Simulation summary

compound & symmetry & system & method & calculated VBM–CBM gap [eV] & measured \\
\hline
cotunnite HfO2 & Pnma & -1% uniaxial strain along [010] & optB88-vdW & 3.31 & unstrained HfO2 (P21/c): band gap = 5.9 eV \\
Cs6OTe2 & P-3m1 & at 0.5 GPa & rSCAN & 2.16 & - \\
Zr$_3$Sr$_4$O$_{10}$ & #139 & +3% uniaxial strain along [100] & M05-2X & 8.08 & - \\
VTlF$_8$ & #38 & +2% uniaxial strain along [001], other dimensions held & M06-SX & 3.77 & - \\
PdTiSc & #189 & - & HSE06 & 0.00 & - \\
NiIr$_8$ & #139 & +1% biaxial strain in the (110) plane & PBEsol & 0.00 & - \\
AlSiO3 & P-31m & -1% uniaxial strain along [1-100] & r2SCAN & 5.87 & - \\
Ba$_2$Pd$_3$SiZn$_4$ & #21 & - & HSE06 & 0.00 & - \\
Au$_4$NbCa$_3$ & #123 & - & HISS & 0.00 & - \\
PbMg$_3$SrN$_4$ & #8 & -3% uniaxial strain along [001] & HSE06 & 1.30 & - \\
Co2Ag3Ir3 & Amm2 & on the lattice of Co2Ag3Cu3 & PBEsol+DMFT & 0.00 & - \\
C$_6$H$_{11}$F$_6$N$_2$P & #14 & - & HSE06+D3(BJ) & 6.21 & - \\